When FeB-type BMn is calculated with r²SCAN, the volume is 8.3 Å³/atom. In the lab, it shows a volume of 8.59 Å³/atom (300 K, diffraction).

We ran r²SCAN on the (40-3) surface plane of monoclinic Al2AuPd8 in C2/m and found that its surface energy is 1.60 J/m2.

When tetragonal CSrTi in P42/m is calculated with r²SCAN, the density is 3.78 g/cm³, the energy above competing phases is 384 meV/atom, the cohesive energy is 4.97 eV/atom and the states at Fermi level is 0.48 per eV per atom.

We ran r2SCAN+rVV10 on triclinic Mg2O6PY in P-1 and found that its volume is 11.2 Å³/atom.

We ran r2SCAN+U on Ni7O8 in Fm-3m (gap: own, wavelength: 589, thickness: 500) and found that its theoretical height of the onset of absorption above the band gap is 0.47 eV, its theoretical Kane energy of the transition across the least direct gap is 0.00 eV, its refractive index at 589 nm is 2.96 and its birefringence at 589 nm is 0.045.

When orthorhombic NbSb2Th2Zr in Immm is calculated with r²SCAN, the mean linear thermal expansion at 300 K in the full quasi-harmonic approximation by r2SCAN is 8.1 10⁻⁶/K and the share of the positive part of the expansion at 300 K that modes with a negative Grüneisen parameter cancel, by r2SCAN is 0.00 %.

When orthorhombic Cd2FeMgO8Sn2 in P2221 is calculated with HSE06, the net magnetic moment is 0.00 μB/atom.

We ran r²SCAN on the (100) surface plane of tetragonal CuKS4W in I-4 and found that its ionization energy is 5.77 eV.